compound & symmetry & lab value & functional & average volume per atom [Å3/atom] \\
\hline
Y2Mg3Ni2 & Cmmm & - & r²SCAN & 21.5 \\
tetragonal KFeCuAs2 & I-4m2 & - & r²SCAN & 21.3 \\
tetragonal BaCuNbSe4 & I-4 & - & r2SCAN+rVV10 & 26.6 \\
hexagonal TiAl2 & P6/mmm & TiAl2 (Cmmm): volume = 16.09 Å³/atom (diffraction) & r²SCAN & 15.9 \\